First-principles data

Sr6Sn2NF (Fm-3m) by PBE => heat of formation -1.2 eV atom⁻¹
orthorhombic VCeO₃ by PBE => heat of formation -2.9 eV atom⁻¹
FeRb₂F₇ (I4/mmm) by r²SCAN+U => heat of formation -2.3 eV atom⁻¹
FeCoNa₃O₅ (C2) by r2SCAN => heat of formation -1.5 eV atom⁻¹
Cu3PSe3S (Pmn21) by r²SCAN+rVV10 => heat of formation -0.2 eV atom⁻¹
In₄Pt₂Lu₅ (Pbam) by r2SCAN => heat of formation -0.9 eV atom⁻¹
AlV₂B₆ (C2/m) by PBE => heat of formation -0.5 eV atom⁻¹
ScPt2InAl (P42/mnm) by r2SCAN => heat of formation -0.9 eV atom⁻¹
HgAu2S2 (P41) by r²SCAN+rVV10 => heat of formation -0.1 eV atom⁻¹
GaAgI₄ (I-4) by r²SCAN+rVV10 => heat of formation -0.5 eV atom⁻¹
Bi₂Ba₄O (I-42d) by r²SCAN+rVV10 => heat of formation -1.5 eV atom⁻¹
BiBaK (P6₃/mmc) by PBE => heat of formation -0.7 eV atom⁻¹
MnO (Pm-3m) by r²SCAN+U => heat of formation -1.5 eV atom⁻¹ [experimental value: MnO (Fm-3m): formation enthalpy -385 kJ/mol (298 K)]
Ni₃S₂ (Im-3m), non-spin-polarized by r2SCAN => heat of formation -0.1 eV atom⁻¹ [experimental value: Ni3S2 (R32): formation enthalpy -47.7 kcal/mol (298 K)]
ReO₂ (Fm-3m), non-spin-polarized by PBE => heat of formation -0.9 eV atom⁻¹ [experimental value: ReO2 (phase not stated): formation enthalpy -423 kJ/mol (298 K)]
MoN (P-6m2) by r2SCAN => heat of formation -0.5 eV atom⁻¹ [experimental value: MoN (phase not stated): formation enthalpy -0.369 eV/atom]